First-principles data

When rock-salt YAs is calculated with optB86b-vdW, the mean atomic volume is 24.2 Å^3/atom. Experiment gives it a volume of 24.21 Å³/atom (diffraction).
When Br2 Cl1 H1 K4 in P2/m, #10 ((001) biaxial strain, ε = +1.5%) is calculated with DFT-PBEsol, the mean atomic volume is 31.6 Å^3/atom.
When Zr6InZn in Pm-3 is calculated with rSCAN, the mean atomic volume is 21.5 Å^3/atom.
When Mg2Cd4TeSSe4 in C2/m is calculated with DFT-r2SCAN, the mean atomic volume is 22.7 Å^3/atom.
When Cu2 Ge1 P2 Si1 Zr2 in P-4m2, #115 is calculated with DFT-r2SCAN, the mean atomic volume is 15.4 Å^3/atom.
When Pb2 Se1 Sn4 Te5 in P3m1, #156 is calculated with B1WC, the mean atomic volume is 31.0 Å^3/atom.
We ran DFT-r2SCAN on Cl6 Sr1 Th1 in R-3, #148 and found that its mean atomic volume is 32.8 Å^3/atom.
When Ca1 Cu1 Ir1 La1 in Amm2, #38 is calculated with vdW-DF-C09, the mean atomic volume is 22.2 Å^3/atom.